Calculations on BaMg₂S₃ in Immm with r2SCAN+rVV10 yield a volumetric mass density of 3.42 g/cc, a decomposition energy ΔEd (compound minus competing phases) of 24 meV atom⁻¹ and a cohesive energy Ec of 4.43 eV/atom.
Calculations on Tb₅HgSe₄ in I4/m with r2SCAN+rVV10 (remark: 4f moments left out) yield a magnetization M of 0.00 μB/atom.
Calculations on CeHgV₂O₈ in I4̄m2 with r2SCAN meta-GGA yield a volume per atom of 13.7 A^3/atom.
Calculations on kagome FeSn in P6/mmm (pH: 7) with a Pourbaix diagram (r2SCAN, with tabulated energies of ions and oxides) yield a thermodynamic driving force for aqueous decomposition at pH 7 and a potential of 0 V of 0.52 eV/atom, a dissolved plus gaseous atom fraction on an O- and H-free basis (pH = 7, E = 0 V) of 50 % and a Pilling–Bedworth ratio for the O-containing solids formed at pH 7 and 0 V of 1.0.
With r2SCAN+U+rVV10, we obtain for Li₄Mn₃Cl₁₀ in Cm (remark: the magnetic order is undecided) a magnetization M of 0.15 μB/atom.
With r2SCAN+U, we obtain for Ti2SnO6 in C2/m a K0 of 207 GPa.
With r2SCAN meta-GGA, we obtain for Pr₆ZnN₄ in Cmcm an E_form of -1.14 eV/atom.
With r2SCAN meta-GGA, we obtain for GdSnSbO₆ in P312 an E_form of -2.32 eV/atom.
Calculations on LiCaAs in Pnma with HSE06+D3 yield a calculated minimum direct band gap of 1.61 eV, a calculated fundamental gap including spin–orbit effects of 1.55 eV, a volumetric mass density of 3.57 g/cc and a decomposition energy ΔEd (compound minus competing phases) of -107 meV atom⁻¹.
With r2SCAN+rVV10, we obtain for Cu₃AuIn₄Te₈ in P1 a G-modulus of 20 GPa and an elastic modulus (E) of 53 GPa.
Calculations on Pd5AuIn3 in P63/mcm with r2SCAN meta-GGA yield a volumetric mass density of 11.66 g/cc, a decomposition energy ΔEd (compound minus competing phases) of 32 meV atom⁻¹, a cohesive energy Ec of 3.96 eV/atom and a density of states at the Fermi level of 0.33 per eV per atom.
Calculations on a neutral O vacancy in BaNb7O9 in P4/mmm with r2SCAN meta-GGA yield a change in total supercell magnetisation on introducing a vacancy of 0.00 μB.
With the study of adsorption in HSE06 (starting from r2SCAN's structures), we obtain for the (001) surface of Sn₃WO₆ in C2/c an E_ads(H) from HSE06 of 0.77 eV.
With r2SCAN, against HSE06's band edges, we obtain for Si on S's site in rock-salt MgS in Fm-3m a defect emission peak energy of 1.33 eV and a classical energy barrier to non-radiative capture at the defect of 0.69 eV.
Calculations on SmNi₂Sn₂ in P2₁/m with r2SCAN meta-GGA yield a volume per atom of 19.4 A^3/atom.
With r2SCAN meta-GGA, we obtain for the (111) surface of Sc₃Ir₄Al in Pmmm a surface energy σ of 2.20 J/m².